{"formula": "MgFe2O(PO4)2", "sg": "Pnma", "xc": "r2SCAN+U", "nearest neighbours (P–O) [Å]": 1.50, "nearest neighbours (Fe–O) [Å]": 1.90, "nearest neighbours (Mg–O) [Å]": 2.04}
{"formula": "tetragonal Ba1 Hf1 N2", "sg": "I-42d, tetragonal", "xc": "HSE", "calculated least direct gap [eV]": 3.11, "calculated band gap with spin-orbit coupling [eV]": 3.04, "calculated least direct gap with spin-orbit coupling [eV]": 3.04, "measured": "Ba1 Hf1 N2 (P4/nmm): smallest direct gap 2.18 eV (298 K, diffuse reflectance), band gap 2.17 eV (polycrystal, optical absorption edge)"}